Simulation summary

HSE06+D3(BJ) run on VNbO4 (P21) finished: net magnetic moment μ = 0.33 μB/atom
PBEsol run on MnZn3 (P4/mmm), (100) biaxial strain, ε = +2.25% finished: net magnetic moment μ = 0.00 μB/atom
PBE+U run on KNa3EuSn6 (P6_3/mmc) finished: net magnetic moment μ = 0.63 μB/atom
revPBE run on La4Ni3O8 (La-438) (I4/mmm), (001) biaxial strain, ε = -1% finished: net magnetic moment μ = 0.11 μB/atom
WC run on TiYAl2O6 (P-3m1), under +4.5% shear between [1-100] and [0001] finished: net magnetic moment μ = 0.10 μB/atom
PBE run on TaCo2 (Fd-3m) finished: net magnetic moment μ = 0.15 μB/atom
r2SCAN run on Mn6Ag3O13 (C2/m) finished: net magnetic moment μ = 0.86 μB/atom
LDA (VWN) run on fluorite-type terbium dihydride, (111) biaxial strain, ε = -0.75% (remark: not the ground state) finished: net magnetic moment μ = 1.97 μB/atom
PBE run on SrSnCrNbO6 (F-43m) (remark: not the ground state) finished: net magnetic moment μ = 0.30 μB/atom
PBEsol run on MgZn2-type ScFe2, under biaxial strain of -3% in the (10-10) plane, other dimensions fixed finished: net magnetic moment μ = 0.67 μB/atom [experiment: unstrained ScFe2 (P63/mmc): net moment = 0.967 μB/atom (at 4.2 K, by magnetometry)]
BLYP run on CdNi2O4 (I4_1/a) finished: net magnetic moment μ = 0.28 μB/atom
AM05 run on MnFe4Ni11 (Cm) finished: net magnetic moment μ = 1.31 μB/atom
MS2 run on LuFe2Pb2 (I4/mmm) finished: net magnetic moment μ = 0.94 μB/atom
PBEsol run on VSSe, two-dimensional structure, +1% in-plane biaxial strain finished: net magnetic moment μ = 0.11 μB/atom
PBE run on BaCo2SbAsO8 (R3), on the lattice of BaCo2AsPO8 finished: net magnetic moment μ = 0.46 μB/atom
PBE+rVV10L run on FePd4 (R-3m), same cell size and shape as FeCu4 finished: net magnetic moment μ = 0.69 μB/atom
r2SCAN run on NiZn3 (Pm-3m), on the lattice of NiPt3 finished: net magnetic moment μ = 0.00 μB/atom
r2SCAN run on TaRuNiCo (Pmmm) finished: net magnetic moment μ = 0.35 μB/atom
PBE run on NiFe (C2/m), +1.6% axial strain in the [001] direction finished: net magnetic moment μ = 1.63 μB/atom [experiment: unstrained Fe0.5Ni0.5 (alloy, Fm-3m): saturation moment per atom = 1.65 μB (magnetisation)]
PBEsol run on SrFe2ZrO6 (P4/mmm), at 16 GPa finished: net magnetic moment μ = 0.32 μB/atom
r2SCAN run on Co2RuO4 (Imma) finished: net magnetic moment μ = 0.38 μB/atom
PBE+D3(BJ) run on VWMo2S8 (P3m1) finished: net magnetic moment μ = 0.07 μB/atom
AM05 run on K2CuFeBr6 (P4/mmm) finished: net magnetic moment μ = 0.41 μB/atom
PBEsol run on vanadium(IV) oxide(R), +1% axial strain in the [100] direction finished: net magnetic moment μ = 0.33 μB/atom
WC run on Ti2Ta2Co5Ni (P4/mmm) finished: net magnetic moment μ = 0.33 μB/atom
rSCAN run on Mn3Co3GaGe (P4mm) finished: net magnetic moment μ = 1.53 μB/atom
TPSS run on Co2CrSi (Fm-3m) finished: net magnetic moment μ = 1.00 μB/atom
PBE run on Bi2FeAlO6 (P4/mmm) finished: net magnetic moment μ = 0.24 μB/atom
HSE06 run on NaY2FeO6 (R-3), -1.5% uniaxial strain along [0001] finished: net magnetic moment μ = 0.30 μB/atom
LDA run on TaReSe3Te (P3m1), at 6 GPa finished: net magnetic moment μ = 0.00 μB/atom
PBEsol run on Ca2Cr2O5 (Pbam) (remark: not the ground state) finished: net magnetic moment μ = 0.66 μB/atom
PBE run on VPtS2Se2 (P3m1) finished: net magnetic moment μ = 0.19 μB/atom